Simulation summary

1. tantalum molybdenum nitride (TaMoN<sub>2</sub>) [P-6m2, No. 187]: r²SCAN ΔE<sub>f</sub> -0.82 eV/atom
2. rock-salt ScP [Fm-3m]: r²SCAN ΔE<sub>f</sub> -1.69 eV/atom; vs experiment: formation enthalpy = -343 kJ/mol (298 K, Knudsen effusion at 1767-2209 K)
3. Li₂HgSnTe₄ [I4̄2m]: HSE06+D3 ΔE<sub>f</sub> -0.55 eV/atom
4. CsCuPTe2Se [P21/c]: r²SCAN ΔE<sub>f</sub> -0.49 eV/atom
5. InSi<sub>2</sub>P [Pmn2<sub>1</sub>, No. 31]: r2SCAN+rVV10 ΔE<sub>f</sub> -0.13 eV/atom
6. zirconium niobium molybdenum carbide (Zr<sub>3</sub>Nb<sub>2</sub>MoC<sub>6</sub>) [R3m, No. 160]: r²SCAN ΔE<sub>f</sub> -0.74 eV/atom
7. KSr3Ta4O12 [Im-3]: r²SCAN ΔE<sub>f</sub> -3.11 eV/atom
8. Cs4TeCl2 [Cmmm]: r2SCAN+rVV10 ΔE<sub>f</sub> -1.73 eV/atom
9. bismuth rhodium telluride (BiRhTe) [P2<sub>1</sub>3, No. 198]: r2SCAN+rVV10 ΔE<sub>f</sub> -0.44 eV/atom
10. rubidium niobium sulfide (RbNbS<sub>2</sub>) [P-6m2, No. 187]: r2SCAN+rVV10 ΔE<sub>f</sub> -1.38 eV/atom
11. aluminum chromium fluoride (AlCrF<sub>6</sub>) [R-3, No. 148]: r2SCAN+U ΔE<sub>f</sub> -3.46 eV/atom
12. intermetallic PtAu<sub>3</sub> [I4/mmm, No. 139]: r²SCAN ΔE<sub>f</sub> 0.03 eV/atom
13. Cu<sub>2</sub>Zn<sub>2</sub>SiS<sub>2</sub>Cl<sub>2</sub> [I-4m2, No. 119]: HSE06 ΔE<sub>f</sub> -0.61 eV/atom
14. La<sub>3</sub>Ti<sub>2</sub>Ge<sub>2</sub>Si<sub>2</sub>N<sub>11</sub> [Pba2, No. 32]: r²SCAN ΔE<sub>f</sub> -1.27 eV/atom
15. TmAgGeTe3 [P3m1]: r2SCAN+rVV10 ΔE<sub>f</sub> -0.66 eV/atom
16. intermetallic NiGa [P6/mmm, No. 191]: r²SCAN ΔE<sub>f</sub> -0.40 eV/atom; vs experiment: NiGa (Pm-3m): formation enthalpy = -89.7 kJ/mol, or -0.465 eV per atom (give or take 0.02, by high-temperature direct synthesis calorimetry)